First-principles data

B3LYP gives lanthanum hexaboride (LaB₆) (Pm3̄m) a calculated Eg of 0.00 eV. vdW-DF2 gives ErVO4 (I41/amd) a heat of formation of -3.39 eV per atom. As measured, SmS (Fm-3m) has a band gap of 0.09 eV (black phase, NaCl-type, single crystal, electrical resistivity). B3LYP gives NaCl-type samarium(II) sulfide (4f states included as valence states) a calculated Eg of 0.57 eV. In experiments on HfC (Fm-3m), the shear modulus is 195 GPa (B1 NaCl, 298 K), the Young's modulus is 461 GPa (B1 NaCl, 298 K), the Poisson's ratio is 0.166 (NaCl type, 298 K, sample density 11.94 g/cm3, not fully dense), the C11 is 500 GPa and the C12 is 114 GPa (B1 NaCl, 298 K). rev-vdW-DF2 predicts that rock-salt hafnium(IV) carbide has an isotropic shear modulus of 187 GPa, an isotropic modulus of elasticity E of 449 GPa, a Poisson's ratio (polycrystalline average) of 0.198, a C11 of 534 GPa, a C12 of 105 GPa and a C13 of 105 GPa. hybrid DFT (HSE06) gives barium boride (BaB₆) (Pm3̄m) a calculated Eg of 0.40 eV. Experimentally, ThSi (Pnma) has a volume of 24.08 Å³/atom (diffraction). DFT (PBEsol) predicts that ThSi (Pnma) has an average volume per atom of 23.6 Å3/atom. Experimentally, Er (P63/mmc) has a bulk modulus of 44 GPa (293 K, adiabatic). BEEF-vdW gives hcp elemental erbium a compression modulus of 47 GPa. B3LYP predicts that B₃NO₁₀Pb₃ (Pnma) (at the r²SCAN equilibrium geometry) has a calculated Eg^dir of 4.87 eV. In the lab, CdS (P63mc) shows a Young's modulus of 41 GPa (polycrystal, 298 K). In the lab, CdS (hexagonal, P63mc) shows a shear modulus of 15 GPa (293 K, polycrystal average from single-crystal data) and a Poisson's ratio of 0.38 (polycrystal, 293 K). RPBE predicts that zinc-blende cadmium monosulfide (F4̄3m) has an isotropic shear modulus of 17.5 GPa, an isotropic modulus of elasticity E of 46.6 GPa, a Poisson's ratio (polycrystalline average) of 0.335, a C11 of 60.4 GPa, a C12 of 40.3 GPa and a C13 of 40.3 GPa. Measurements on RbH (Fm-3m) find an optical gap of 4.91 eV (at an unstated temperature, by optical transmission). MS2 gives B1 rubidium hydride a calculated Eg^dir of 3.35 eV. In experiments on TbPO4 (I41/amd), a = 6.94, c = 6.068 Å (tetragonal). optB88-vdW predicts that tetragonal terbium(III) phosphate has a lattice constant a of 6.943 angstrom and a c lattice constant of 6.089 angstrom. Experiment gives Co (P63/mmc) an ordered moment of 1.71 μB (powder, for Co). PBE+D3 predicts that alpha-cobalt metal (P6₃/mmc) has a spin contribution to the Co magnetic moment of 1.66 μB.